Simulation summary

In experiments on MnV2O6 (C2/m), the volume is 11.39 Å³/atom (diffraction). We ran r2SCAN+U+rVV10 on brannerite-type manganese metavanadate in #12 and found that its cell volume per atom is 11 Å^3/atom. In experiments on Tl2CdSnTe4 (I-42m), the volume is 32.02 Å³/atom (175 K, diffraction). We ran r2SCAN on Tl2CdSnTe4 in I-42m and found that its cell volume per atom is 34 Å^3/atom. We ran r2SCAN+U on orthorhombic Nb1 O4 V1 in #65 and found that its cell volume per atom is 11 Å^3/atom. Experimentally, RbNb(BO3)2 (Pc) has a volume of 13.71 Å³/atom (diffraction). When RbNb(BO3)2 in R-3m is calculated with r2SCAN, the cell volume per atom is 13 Å^3/atom. We ran PBE on RbNaLi3Br5 in P21 and found that its cell volume per atom is 32 Å^3/atom. When FeSi-type PtAl is calculated with r2SCAN+rVV10, the cell volume per atom is 14 Å^3/atom. In the lab, Lu1 O2 Rb1 (R-3m) shows a volume of 15.98 Å³/atom (diffraction). We ran PBE on hexagonal Lu1 O2 Rb1 in #194 and found that its cell volume per atom is 17 Å^3/atom. Experimentally, MgB2 (P6/mmm) has a volume of 9.68 Å³/atom (diffraction). When MgB2 in I41/amd is calculated with r2SCAN, the cell volume per atom is 9 Å^3/atom. When orthorhombic B2 Os2 Y1 in #70 is calculated with PBE, the cell volume per atom is 15 Å^3/atom. We ran PBEsol on tetragonal Lu1 Os2 Si2 in #139 and found that its cell volume per atom is 16 Å^3/atom. When tetragonal F5 Fe2 K1 O1 in #123 is calculated with r2SCAN+U, the cell volume per atom is 14 Å^3/atom. When tetragonal Al2 Lu2 O7 Sr1 in #139 is calculated with r2SCAN, the cell volume per atom is 11 Å^3/atom.